Simulation summary

compound  symmetry  case  theory  remark  bulk elastic modulus [GPa]  experiment
cubic perovskite cesium lead bromide  -  -  PBEsol+D3  -  26  CsPbBr3 (Pnma): bulk modulus 15.5 GPa
Ga5AlAs6  Cm  -  PET-OMat-S (machine-learned potential)  -  60  -
Mg6O5S  P2/m  -  MACE-MPA-0 (machine-learned potential)  -  121  -
Mg2TiGeO6  R3  -  MACE-MPA-0+D3(BJ) (machine-learned potential)  -  166  -
GeSi11  Pmm2  -  GFN1-xTB (tight binding)  -  83  -
Hf3Si3N8  P-6  -  DFT-PBEsol  -  159  -
Ba2SbF  P4/mmm  -  RPBE  -  34  -
B2 IrAl  Pm-3m  -  DFT-PBE  -  227  -
Ga2AlP2Sb  P3m1  constrained to the Ga2AlAs2Sb lattice  DFT (LDA)  -  52  -
Ni2AgGe  Fm-3m  -  DFT-r2SCAN  -  168  -
Pb3Ge2Sn  P3m1  -  PET-MAD-S 1.6 (machine-learned potential)  -  42  -
Sc5Ga2N7  C2/m  -  PET-OMAD-S (machine-learned potential)  -  204  -
WMo6  Fmmm  -  PET-OMat-S (machine-learned potential)  -  253  -
Zn3CS  Pmmm  -  MACE-MPA-0 (machine-learned potential)  doubtful: it relaxed to a cell whose proportions differ from the given one's by over 8%  54  -
Ti3Nb3SnSb  R3  -  PET-OMat-S (machine-learned potential)  -  130  -
NbO2  Pa-3  -  DFT-r2SCAN  -  272  NbO2 (distorted rutile (alpha), I41/a): bulk modulus 230 GPa (powder, equation of state from x-ray diffraction)
hcp cadmium  P63/mmc  -  PET-OMat-S (machine-learned potential)  -  41  bulk modulus 46.7 GPa (298 K, isothermal)
TaC  F-43m  -  r²SCAN+rVV10  -  240  TaC (Fm-3m): bulk modulus 330 GPa (298 K, isothermal)
NbTiN2  P4/mmm  -  DFT-r2SCAN  -  309  -
In2GaAs3  P3m1  constrained to the In2GaP3 lattice  DFT-PBE  -  86  -
Pt2Y  Fd-3m  -  DFT-r2SCAN  -  179  -
Cu2FeTiSe4  I-42m  -  SevenNet-l3i5 (machine-learned potential)  -  49  -
La2GaAlO6  P4/mmm  -  MACE-MPA-0 (machine-learned potential)  -  196  -
SrPbZr2O6  Pmm2  -  MACE-MPA-0 (machine-learned potential)  -  127  -